## Mg2Pb (Fm-3m)
PBE results
cell length a: 6.921 Å
experiment: a = 6.81 Å (anti-fluorite, 298 K)

## perite (BiPbO2Cl)
LAK results
cell length a: 5.727 Å
b-axis length: 12.840 Å
length of lattice vector c: 5.662 Å
experiment: a = 5.627, b = 12.425, c = 5.575 Å (diffraction, on the paper's own axes)

## monoclinic HfO2 (P21/c)
PBE+D3 results
cell length a: 5.127 Å
b-axis length: 5.202 Å
length of lattice vector c: 5.306 Å
∠(a, c): 99.51 degrees
experiment: a = 5.116, b = 5.172, c = 5.295 Å (on the paper's own axes)

## OsO2 (P42/mnm, #136)
r2SCANh results
cell length a: 4.495 Å
length of lattice vector c: 3.184 Å
experiment: a = 4.52, c = 3.2 Å (C4 (rutile) type)

## L10 IrNb
HSE06 results
cell length a: 2.846 Å
length of lattice vector c: 3.859 Å
experiment: a = 2.85, c = 3.861 Å (diffraction)

## double perovskite NbYSr2O6
HSE06+D3 results
cell length a: 5.740 Å
b-axis length: 5.823 Å
length of lattice vector c: 9.958 Å
∠(a, c): 125.01 degrees

## hcp Hf
r2SCAN results
cell length a: 3.198 Å
length of lattice vector c: 5.047 Å
experiment: a = 3.19, c = 5.05 Å (hcp)

## Rb5Li6B11O22 (C2)
RPBE results
cell length a: 12.047 Å
b-axis length: 7.251 Å
length of lattice vector c: 14.379 Å
∠(a, c): 108.37 degrees